DFT results

Formula & Space group & Case & measured & Functional & Remark & Result \\
\hline
CaLa2Co2Si3O12 & I41/acd & - & - & r2SCAN+U & - & formation energy -3.04 eV/atom \\
AgInTe2 & I-42d & neutral Ag vacancy & - & r2SCAN+rVV10 & - & change of the net moment by a vacancy 0.00 μB \\
monoclinic Ni2BeSi & P2_1 & - & - & r2SCAN meta-GGA & - & computed band gap 0.00 eV \\
tetragonal V2W10N13 & P4/mbm & - & - & r2SCAN meta-GGA & - & largest atomic moment 0.75 μB; magnetisation 0.00 T; size of the spin polarisation at Fermi level 0.00 %; lead of parallel spins over the best other order -13 meV per magnetic atom \\
chalcopyrite LiGaTe2 & - & - & linear thermal expansion coefficient = 19.1 10⁻⁶/K (chalcopyrite, in the basal plane, 303 to 563 K, variable-temperature powder XRD), linear thermal expansion coefficient = -8.6 10⁻⁶/K (chalcopyrite, along c, 303 to 563 K, variable-temperature powder XRD) & first-order quasi-harmonic phonons in HSE06 (with r2SCAN's k-mesh correction) & - & share of the positive part of the expansion at 300 K that modes with a negative Grüneisen parameter cancel, by HSE06 10 %; thermal expansion along a at 300 K by HSE06 19.1 10⁻⁶/K; thermal expansion along b at 300 K by HSE06 19.1 10⁻⁶/K; thermal expansion along c at 300 K by HSE06 -1.7 10⁻⁶/K; lowest thermal expansion in any direction at 300 K by HSE06 -1.7 10⁻⁶/K; highest thermal expansion in any direction at 300 K by HSE06 19.1 10⁻⁶/K \\
trigonal MoTeSe & P-3m1 & - & - & r2SCAN+D4 & - & net magnetic moment 0.00 μB/atom \\
rhombohedral Co20TaSe42 & R-3 & - & - & r2SCAN+rVV10 & - & formation energy -0.33 eV/atom \\
monoclinic CoNiBeSi & P2_1 & - & - & r2SCAN meta-GGA & the magnetic order is undecided & net magnetic moment 0.24 μB/atom \\
tetragonal NdOsGeSi2 & I4mm & (001) face & - & r2SCAN meta-GGA & - & surface energy 1.30 J/m2 \\
triclinic Li2Ca9BiNi4Si8O32 & P1 & - & - & r2SCAN meta-GGA & - & volume 12.5 Å³/atom \\
cubic Ca3Al2F12 & Ia-3d & - & - & r2SCAN+rVV10, with faces that a learned potential relaxed and DFT didn't & - & formation energy of a 5 nm particle, from slabs that a learned potential relaxed and DFT didn't -3.988 eV per atom \\
rhombohedral CrRhO3 & R-3 & (0001) face & - & RPBE & on (0001), nearest to Cr and O & barrier to splitting gaseous CO2 in RPBE 1.68 eV; barrier to splitting adsorbed CO2 in RPBE 1.87 eV; transition-state energy for splitting CO2 in RPBE 1.68 eV; energy of CO2's fragments side by side in RPBE 0.72 eV \\